DFT results

Q: What does r²SCAN+rVV10 give for TlGaSSe (P3m1, No. 156) ((0001) in-plane biaxial strain of +0.75%)?
A: The calculated smallest direct gap is 0.343 eV.

Task: estimate the r²SCAN result for NaCl-type LaSe.
Answer: elastic constant C44 18.06 GPa, Poisson's ratio (Hill average) 0.298, longitudinal speed of sound in a polycrystal 4.322 km/s, transverse speed of sound in a polycrystal 2.320 km/s and elastic Debye temperature 252.8 K
Measurements on it find a Debye temperature of 231 K (calorimetric, low-temperature specific heat).

Task: estimate the LDA result for Zr2TaCo3 (Cm) (on the lattice of Ti2TaCo3).
Answer: density of states within about 0.4 eV of the Fermi level 0.812 states/eV per atom

Task: estimate the PET-OMat-S (machine-learned potential) result for SnGeSi14 (P-42m) (remark: without LO-TO splitting).
Answer: highest zone-center phonon frequency 486 cm⁻¹

Q: What does GGA-PBE give for MgCo2Sn2S2 (C2/m) (-1.5% biaxial strain in the (001) plane)?
A: The longest distance from Sn to its first shell of neighbours is 3.055 Å and the strain normal to the (001) plane is 1.240 %.

Task: estimate the GGA-PBE result for ZrGe2 (Fddd, No. 70).
Answer: density of states within about 0.2 eV of the Fermi level 0.333 states/eV per atom

Q: What does GGA-PBEsol give for WMoN2 (P3m1) (remark: doubtful: it includes the strain energy of another functional's geometry)?
A: The formation energy is -0.27 eV per atom.

Task: estimate the PET-OMat-S (machine-learned potential) result for IrNiSi4 (R-3m, No. 166) (remark: without LO-TO splitting).
Answer: highest zone-center phonon frequency 389 cm⁻¹

Task: estimate the PET-OMat-S (machine-learned potential) result for In2Al5As5Sb2 (R3m) (+1% biaxial strain in the (0001) plane).
Answer: energy relative to the unstrained cell 1.971 meV/atom and mean in-plane stress, positive in tension 1.145 GPa

Task: estimate the GGA-PBE result for Pb2ZrNbO6 (P4/mmm) (+1.5% uniaxial strain along [110]).
Answer: density of states within about 0.2 eV of the Fermi level 0.327 states/eV per atom

Task: estimate the AM05 result for Ni6MgAlC2 (P4/mmm, No. 123) (external pressure of 5 GPa).
Answer: density of states within about 0.2 eV of the Fermi level 0.517 states/eV per atom

Q: What does PET-OMat-S (machine-learned potential) give for ordered Sn0.2Si0.8C (P3m1, No. 156) (-3.6% biaxial strain in (0001), no Poisson relaxation)?
A: The energy relative to the unstrained cell is 48.24 meV/atom and the mean in-plane stress, positive in tension is -20.02 GPa.

Q: What does GGA-PBE give for CaLaCo2O6 (Fm-3m, No. 225)?
A: The density of states within about 0.2 eV of the Fermi level is 0.861 states/eV per atom, the spin polarisation near the Fermi level is -82.37 % and the largest spin moment on one atom is 1.588 μB.

Q: What does LAK give for In3AlP4 (I-42m) (remark: doubtful: it includes the strain energy of another functional's geometry)?
A: The energy relative to the P-4m2 order is -9.404 meV/atom.

Q: What does GGA-PBEsol give for LuGaO3 (C2/m)?
A: The volume is 12.9 Å³ per atom.

Q: What does AM05 give for AlCd2 (I4/mmm, No. 139) (remark: without LO-TO splitting)?
A: The highest zone-center phonon frequency is 245 cm⁻¹.